Calculated properties

As measured, Ta (Im-3m) has a volume of 18.06 Å³/atom (diffraction). At the DFT (PBE) level, α-tantalum shows a V/N of 18.3 Å^3/atom.
According to r2SCAN+D3(BJ), a 2D slab of Sb2Se2Te (R-3m) (1 layer) has an orientationally averaged effective hole mass (harmonic average) of 0.635 m0.
At the DFT (PBEsol) level, the (100) surface of Nb4V2C3N3 (C2/m) (13.7 Å film) shows a density of states within about 0.2 eV of the Fermi energy of 0.510 states/eV per atom.
When the (111) surface of Al (Fm-3m) is measured, the work function is 4.25 eV (fcc, (111) face). At the r2SCAN meta-GGA level, the (111) surface of Al (Fm-3m) (13.8 Å film) shows a work function φ of 4.10 eV.